Computed values

According to MS1, Ba<sub>6</sub>Ni<sub>5</sub>O<sub>15</sub> (R32) has a largest spin moment on one atom of 1.656 μB.
According to PBEsol+U+SOC, a (0001)-oriented surface of MgMn<sub>2</sub>F<sub>6</sub> (R-3) (10.1 Å slab) has a largest spin moment on one atom of 4.708 μB and a largest orbital moment on one atom, in size of 0.002 μB.
According to GGA-PBEsol, HfVO<sub>4</sub> (C2/m) has a largest spin moment on one atom of 0.754 μB.
At the GGA-PBEsol level, Cu<sub>2</sub>MnZrS<sub>4</sub> (Fmm2) shows a largest spin moment on one atom of 3.900 μB.
At the HSE level, a molybdenum dopant on an indium site (MoIn) in In<sub>2</sub>Si<sub>2</sub>O<sub>7</sub> (indium pyrosilicate) (C2/m) (1 of 6 replaced) (remark: doubtful: two programs disagree under PBEsol) shows a largest spin moment on one atom of 1.984 μB.
At the GGA-PBEsol level, SrCuCo2F8(100) (Cmmm, No. 65) (10.2 Å slab) shows a largest spin moment on one atom of 2.719 μB.
According to GGA-PBEsol, a neutral vacancy on the gadolinium sublattice (VGd) in CsGdS<sub>2</sub> (P6<sub>3</sub>/mmc) (32-atom supercell) (remark: doubtful) has a largest spin moment on one atom of 6.924 μB.
According to HISS, Ir4YBiO12 (C2/m) has a largest spin moment on one atom of 0.794 μB.
At the HISS level, the (100) surface of VAlO3 (P21/m) (14.7 Å film) (remark: not the ground state) shows a largest spin moment on one atom of 1.699 μB.
At the GGA-PBEsol level, PuAl2 (Fd-3m) shows a largest spin moment on one atom of 4.883 μB.
At the HISS level, a (110)-oriented surface of ZrMoO<sub>4</sub> (I4<sub>1</sub>/amd) (7.0 Å slab) shows a largest spin moment on one atom of 1.380 μB.
According to GGA-PBEsol, Ca<sub>2</sub>Cu<sub>2</sub>CoO<sub>2</sub>S<sub>2</sub> (I4/mmm) (remark: doubtful) has a largest spin moment on one atom of 1.486 μB.
According to HSE06+D3(BJ), Hf<sub>3</sub>VTe<sub>8</sub> (R-3m) (remark: doubtful) has a largest spin moment on one atom of 1.895 μB.
According to GGA-PBEsol, Hg2CuTi-type Mn<sub>2</sub>CoGe (remark: doubtful) has a largest spin moment on one atom of 2.639 μB.
At the r2SCAN+rVV10 level, wolframite-type nickel(II) molybdate (remark: not the ground state) shows a largest spin moment on one atom of 1.642 μB. Experimentally, NiMoO4 (C2/m) has an ordered moment of 1.45 μB (for Ni, 1.5 K, neutron powder diffraction).
At the r²SCAN level, BaMnFeAs<sub>2</sub> (I-4m2) shows a largest spin moment on one atom of 3.886 μB.
At the HSEsol level, the (100) surface of Rb2RuCl5Br (I4mm) (14.1 Å film) shows a largest spin moment on one atom of 1.544 μB.
At the TASK level, RbMnI<sub>3</sub> (P-1) shows a largest spin moment on one atom of 4.464 μB.
At the HSE level, MnAgIn<sub>2</sub>Se<sub>3</sub>S (Cm) shows a largest spin moment on one atom of 4.360 μB.
According to r²SCAN, YMn3Ga4O12 (Im-3) (remark: not the ground state) has a largest spin moment on one atom of 3.467 μB, a Poisson's ratio (Hill average) of 0.288, a longitudinal speed of sound in a polycrystal of 7.782 km/s, a transverse speed of sound in a polycrystal of 4.249 km/s and an elastic Debye temperature of 656.2 K.
At the GGA-PBEsol level, the (110) surface of Eu2RuH6 (Fm-3m) (5.2 Å film) shows a largest spin moment on one atom of 6.703 μB.
At the DFT-LDA level, the (10-10) surface of CsVMo2O8 (P-3m1) (4.9 Å film) shows a largest spin moment on one atom of 1.038 μB.
At the HSE12s level, a (110)-oriented surface of rutile vanadium(IV) oxide (P4<sub>2</sub>/mnm) (9.6 Å slab) shows a largest spin moment on one atom of 1.467 μB.
According to GGA-PBEsol, a (110)-oriented surface of Y<sub>2</sub>NiF<sub>8</sub> (C2/m) (5.5 Å slab) has a largest spin moment on one atom of 1.668 μB.
According to HSE, the (100) surface of NdSeF (P4/nmm) (4.0 Å film) has a largest spin moment on one atom of 2.848 μB.
At the HSE level, Hg substituting for Ga in Ga2MnWO8 (Cmmm) (1 in 8) shows a largest spin moment on one atom of 2.956 μB.
According to r2SCAN+rVV10, ZnCoTe<sub>2</sub>O<sub>6</sub> (P2<sub>1</sub>/c) has a largest spin moment on one atom of 2.622 μB and an energy of mixing from CoTeO3 and ZnTeO3 in the Pnma structure of -0.085 meV/atom.
At the HSE level, a (110)-oriented surface of Cs<sub>2</sub>NaTiCl<sub>6</sub> (Fm-3m) (10.9 Å slab) shows a largest spin moment on one atom of 0.875 μB.
At the HSEsol level, Sc<sub>2</sub>MnPt<sub>9</sub> (P4/mmm) shows a largest spin moment on one atom of 4.336 μB.
According to DFT-LDA, a silicon dopant on a zinc site (SiZn) in stannite-type CZGeS (1 of 4 replaced) has a largest spin moment on one atom of 0.009 μB.
At the GGA-PBEsol level, a thin (010)-oriented layer of Fe<sub>2</sub>PVO<sub>7</sub> (~8 Å thick ({11-20} of the parent hexagonal lattice), outermost O replaced by Se) shows a largest spin moment on one atom of 3.375 μB.
According to WC, the (111) surface of Rb2MnI6 (Fm-3m) (19.2 Å film) has a largest spin moment on one atom of 3.151 μB.